{"compound": "YScPdZn", "space_group": "F-43m", "method": "r2SCAN", "Y-4d N(EF) per eV per Y atom": 0.63, "Sc-3d N(EF) per eV per Sc atom": 0.69, "Pd-4d N(EF) per eV per Pd atom": 0.18, "Zn-3d N(EF) per eV per Zn atom": 0.009}
{"compound": "Ca4Pd3", "space_group": "#166", "method": "r2SCAN", "ε″ (interband, 0.5 eV)": 32, "ε″ (interband, 0.75 eV)": 44, "ε″ (interband, 1 eV)": 53, "ε″ (interband, 1.25 eV)": 31, "ε″ (interband, 1.5 eV)": 21, "ε″ (interband, 2 eV)": 10}
{"compound": "K2Mn2O3", "space_group": "P21/c", "method": "r2SCAN+U", "number of electrons in occupied 3p states per K atom": 5.9, "centroid of the occupied K 3p PDOS (E_VBM = 0) [eV]": -13.72, "number of electrons in occupied 3d states per Mn atom": 5.2, "centroid of the occupied Mn 3d PDOS (E_VBM = 0) [eV]": -2.58, "number of electrons in occupied 2p states per O atom": 5.3, "centroid of the occupied O 2p PDOS (E_VBM = 0) [eV]": -2.88}
{"compound": "GaIrO6Sr2", "space_group": "#14", "method": "r2SCAN", "shear modulus [GPa]": 54.0, "E-modulus [GPa]": 147, "Poisson ratio (ν)": 0.36, "density ρ [g/cm³]": 7.41, "modulus of hydrostatic compression [GPa]": 177, "elastic anisotropy (universal index)": 1.7}
{"compound": "O6PuTe2", "space_group": "#14", "method": "r2SCAN+U", "energy separation between the spin-up and spin-down valence band maxima [eV]": 0.30, "CBM offset between the two spin channels [eV]": 1.02}
{"compound": "Sr2RhPtIn4", "space_group": "Amm2", "method": "r2SCAN", "real part of the dielectric function at 633 nm": -2.3, "imaginary part of the dielectric function at 633 nm": 12}
{"compound": "Br5CsMnRb2", "space_group": "#140", "method": "r2SCAN+U+rVV10", "avg. spin mag. moment per Mn (own + induced) [μB]": 5}
{"compound": "Ba2GeK4P4", "space_group": "#9", "method": "HSE06", "calculated direct band gap [eV]": 1.25, "calculated band gap with SOC [eV]": 1.25}
{"compound": "BaMnO9Si3", "space_group": "#188", "method": "r2SCAN+U", "mean net atomic charge of Ba from Bader analysis [e]": 1.71, "mean net atomic charge of Mn from Bader analysis [e]": 2.15, "mean net atomic charge of Si from Bader analysis [e]": 3.33, "mean net atomic charge of O from Bader analysis [e]": -1.54}
{"compound": "Al3Zn2", "space_group": "#12", "method": "r2SCAN", "mean net atomic charge of Zn from Bader analysis [e]": -0.44, "mean net atomic charge of Al from Bader analysis [e]": 0.29}
{"compound": "smithsonite (ZnCO3)", "space_group": "R-3c", "method": "r2SCAN shifted to the HSE06 gap", "ordinary-ray index of refraction at a wavelength of 589 nm": 1.85, "real part of the refractive index for E ∥ c at 589 nm": 1.63, "lab value": "refractive index 1.849 (smithsonite, at 589 nm, in the basal plane), refractive index 1.625 (smithsonite, at 589 nm, along c)"}
{"compound": "Cu3Fe4O12Yb", "space_group": "#204", "method": "r2SCAN+U", "mean atomic volume [Å3/atom]": 9.9, "lab value": "volume 9.75 Å³/atom (300 K, diffraction)"}